DFT results

Q: What does GGA-PBE give for monoclinic MgTiTa2O8 (space group P2) (remark: doubtful)?
A: The electron effective mass is 2.59 m_e.

Q: What does GGA-PBEsol give for orthorhombic KLaSn2O6 (space group Amm2) ((010) in-plane biaxial strain of +2%, no out-of-plane cell relaxation) (remark: doubtful)?
A: The directional harmonic mean hole mass ⟨1/mh*⟩⁻¹ is 1.775 m_e.

Q: What does GGA-PBEsol give for rhombohedral Ag3AsSe3 (space group R3c) ((0001) in-plane biaxial strain of +1.5%, no out-of-plane cell relaxation)?
A: The average nearest-neighbor distance is 2.501 angstrom, the shortest center-to-vertex distance in the Se coordination polyhedron is 2.458 angstrom and the maximum first-shell Se–neighbour separation r_max is 2.741 angstrom.

Task: estimate the revPBE result for triclinic Li2CuW2O8 (space group P-1) (uniaxial strain ∥ [100]: -1.5%).
Answer: directional harmonic mean hole mass ⟨1/mh*⟩⁻¹ 1.432 m_e and maximum spin magnetic moment on a single atom 0.570 μB
When unstrained Li2CuW2O8 (P-1) is measured, the ordered moment is 0.65 μB (for Cu, 1.5 K, neutron powder diffraction).

Task: estimate the r2SCAN+rVV10 result for rhombohedral GeSb2Se4 (space group R3m) (remark: doubtful: the gap is so narrow that the bands may be inverted).
Answer: directional harmonic mean hole mass ⟨1/mh*⟩⁻¹ 0.187 m_e

Task: estimate the HSE06@PBE result for hexagonal ordered Na0.5Li0.5BaAs (space group P-62m) ((10-10) in-plane biaxial strain of +3%, no out-of-plane cell relaxation).
Answer: computed band-gap energy 1.4 eV

Q: What does rev-vdW-DF2 give for monoclinic ordered Sn0.25Ge0.75Se0.75Te0.25 (space group Pm)?
A: The unit-cell parameter a is 4.646 angstrom, the b-axis lattice constant is 4.000 angstrom, the length of lattice vector c is 11.16 angstrom, the density ρ is 5.615 g/cm3, the average nearest-neighbor distance is 2.658 angstrom and the β (conventional cell) is 90.54 °.

Task: estimate the SevenNet-0 (machine-learned potential) result for orthorhombic Nb2SeC (space group Imm2) (remark: doubtful: it relaxed to a cell whose proportions differ from the given one's by over 8%).
Answer: lowest zone-center optical phonon frequency (negative if imaginary) 78.45 cm^-1

Task: estimate the r²SCAN result for B1 scandium monosulfide ((110) in-plane biaxial strain of +1.5%, no out-of-plane cell relaxation).
Answer: computed band-gap energy 0.0 eV
Experiment gives unstrained ScS (Fm-3m) a band gap of 0 eV (a metal, no gap).

Task: estimate the SevenNet-0 (machine-learned potential) result for alpha-molybdenum digermanide (+3% [001] uniaxial strain, lateral dimensions fixed).
Answer: energy relative to the unstrained structure 9.502 meV atom⁻¹ and uniaxial stress (+ tensile, − compressive) 5.824 GPa

Task: estimate the GGA-PBEsol result for rhombohedral GePb4 (space group R-3m).
Answer: lowest zone-center optical phonon frequency (negative if imaginary) 13.38 cm^-1

Q: What does SevenNet-l3i5 (machine-learned potential) give for tetragonal HfVNi2 (space group P4/mmm)?
A: The arithmetic mean of the Voigt and Reuss shear moduli is 25.69 GPa, the polycrystalline Young's modulus (Hill) is 73.63 GPa, the C11 is 189.3 GPa, the C12 is 162.5 GPa, the C13 is 191.7 GPa and the C33 is 275.0 GPa.

Q: What does GGA-PBEsol give for rhombohedral Hf3CN (space group R-3) (remark: doubtful)?
A: The E_f is -1.2 eV atom⁻¹.

Q: What does PET-MAD-S 1.6 (machine-learned potential) give for monoclinic CdBe3F8 (space group C2/m)?
A: The lowest zone-center optical phonon frequency (negative if imaginary) is -372.4 cm^-1.

Task: estimate the rev-vdW-DF2 result for monoclinic ordered Hf0.5Zr0.5SeTe (space group P2/m).
Answer: mean atomic volume 28 Å^3/atom

Task: estimate the GGA-PBE result for monoclinic ordered Zn0.5Cd0.5SnO3 (space group Cm) (lattice parameters set to ZnCuSn2O6 values).
Answer: average nearest-neighbor distance 2.021 angstrom and mean distance between the cadmium site and the 4 closest atoms 2.188 angstrom

Task: estimate the GGA-PBEsol result for tetragonal tungstic oxide (space group P4/ncc) (remark: doubtful: it includes the strain energy of another functional's geometry).
Answer: total energy with respect to the P4/nmm structure -1.06 meV atom⁻¹

Q: What does PBE+D3(BJ) give for trigonal ordered AlTe0.5Se0.25S0.25 (space group P3m1) ((0001)-plane biaxial strain: -1.6%)?
A: The mean atomic volume is 26 Å^3/atom.

Q: What does PBE+D3(BJ) give for trigonal TiSn2S6 (space group P-3m1) ((0001)-plane biaxial strain: -1.2%)?
A: The mean atomic volume is 21 Å^3/atom.

Q: What does GGA-PBE give for rhombohedral MgScGaO4 (space group R3m) (uniaxial strain ∥ [0001]: +0.5%)?
A: The computed minimum direct band gap is 3.318 eV.

Q: What does GGA-PBE give for hexagonal dicobalt silicide (Co2Si) (space group P63/mmc) (external pressure of 3 GPa)?
A: The unit-cell parameter a is 3.884 angstrom, the length of lattice vector c is 4.877 angstrom, the density ρ is 7.608 g/cm3, the average nearest-neighbor distance is 2.308 angstrom and the average Co-site bond length (first coordination sphere) is 2.484 angstrom.
Experiment gives Co2Si (Pnma) at ambient pressure a density of 7.28 g/cm³ (273 K).

Q: What does PBE+U give for triclinic Na2CoC2O6 (space group P-1)?
A: The mean atomic volume is 11 Å^3/atom.

Task: estimate the GGA-PBEsol result for AgLaTiO4 (space group I4mm).
Answer: E_f -2.6 eV atom⁻¹

Task: estimate the GGA-PBE result for a two-dimensional structure of ordered Zr0.5Ti0.5SnS4 (under an in-plane biaxial strain of +2%).
Answer: average nearest-neighbor distance 2.527 angstrom, distance between the outermost atomic planes 2.911 angstrom, shortest center-to-vertex distance in the S coordination polyhedron 2.469 angstrom and maximum first-shell S–neighbour separation r_max 2.658 angstrom